D022 NbAl3 was studied in DFT-PBEsol, where its mean atomic volume equals 15.7 Å³ per atom. antifluorite Na2Te (-1.6% equibiaxial strain in (001)) was studied in WC, where its mean atomic volume equals 31.5 Å³ per atom. Experimentally, unstrained Na2Te (Fm-3m) has a volume of 32.60 Å³/atom (diffraction). Within PET-OMat-S (machine-learned potential), BeHgS2 [R3m] is found to have a mean atomic volume of 20.1 Å³ per atom. CdAgSb [F-43m] was studied in PET-OMAD-S (machine-learned potential), where its mean atomic volume equals 23.4 Å³ per atom. CaCuO2 [P4/mmm] was studied in DFT-r2SCAN, where its mean atomic volume equals 11.6 Å³ per atom. Within WC, fluorite CdF2 [Fm-3m] (pressure: 10 GPa) is found to have a mean atomic volume of 12.2 Å³ per atom. In experiments on CdF2 (Fm-3m) at ambient pressure, the volume is 13.03 Å³/atom (diffraction). Within DFT-PBEsol, ordered PbMo0.5W0.5O4 [I-4] is found to have a mean atomic volume of 14.8 Å³ per atom. Within DFT-PBEsol, zinc-blende CdTe [F-43m] (at 4.5 GPa) is found to have a mean atomic volume of 31.3 Å³ per atom. Experiment gives CdTe (F-43m) at ambient pressure a volume of 34.01 Å³/atom (diffraction).